DFT results

According to r²SCAN, WO3 (space group R3) has a volume of 17.0 Å³/atom. As measured, WO3 (P21/c) has a volume of 13.24 Å³/atom (diffraction).
According to r²SCAN, Ga7FeN8 (space group P3m1) has a volume of 11.5 Å³/atom.
According to r²SCAN, ZrSr2GeO6 (space group R-3) has a volume of 12.4 Å³/atom.
According to r²SCAN, CuPaO3 (space group C2/m) has a volume of 17.4 Å³/atom.
At the r²SCAN level, AlW4 (space group I4/m) shows a volume of 15.7 Å³/atom.
At the r²SCAN level, IrSiTe (space group Pbca) shows a volume of 19.2 Å³/atom.
According to r²SCAN, MgPbO3 (space group R3c) has a volume of 12.1 Å³/atom.
According to r²SCAN+rVV10, K6FeSb5S12 (space group C2) has a volume of 28.6 Å³/atom.
At the optB86b-vdW level, Sr2BaAs2S6 (space group Cc) (spin polarization neglected) shows a volume of 25.6 Å³/atom.
According to r²SCAN, Ga2Li8As2S3 (space group P-3m1) has a volume of 17.0 Å³/atom.
At the r²SCAN level, BeK2H4 (space group Pnma) shows a volume of 14.4 Å³/atom.
According to HSE, Nb2NaKO6 (space group P4mm) has a volume of 12.6 Å³/atom.
At the r²SCAN level, shandite Sn2Ni3S2 shows a volume of 16.4 Å³/atom. As measured, it has a volume of 16.19 Å³/atom (diffraction).
According to r²SCAN, Zr3Hf6CsN12 (space group P31m) has a volume of 16.1 Å³/atom.
According to r²SCAN, Si2ON2 (space group Pbcn) has a volume of 11.9 Å³/atom. When Si2ON2 (Cmc21) is measured, the volume is 11.82 Å³/atom (diffraction).
At the r²SCAN level, Sc2Hf3B2C4 (space group Cmcm) shows a volume of 12.3 Å³/atom.